NbTi3O8 (Pmm2), F substituting for O (site 2 of 6), 1 in 16 by HSE12s => density of states within about 0.4 eV of the Fermi level 0.320 states/eV per atom
LaRuIn$_5$ (P4/mmm), neutral lanthanum-on-indium antisite (11-fold site), 28-atom supercell by r2SCAN => density of states within about 0.4 eV of the Fermi level 0.432 states/eV per atom
VMoO$_5$ (P4/n), substitutional germanium impurity at the oxygen site (2-fold site), substituted fraction x = 1/20 by PBEsol => density of states within about 0.4 eV of the Fermi level 0.358 states/eV per atom, spin polarisation near the Fermi level 35.97 %, net spin moment of the cell 5.982 μB
CuAl2-type FeGe$_2$ by r2SCAN => density of states within about 0.4 eV of the Fermi level 0.400 states/eV per atom, spin polarisation near the Fermi level -5.70 %, largest spin moment on one atom 2.007 μB [experiment: ordered moment = 1.2 μB (for Fe)]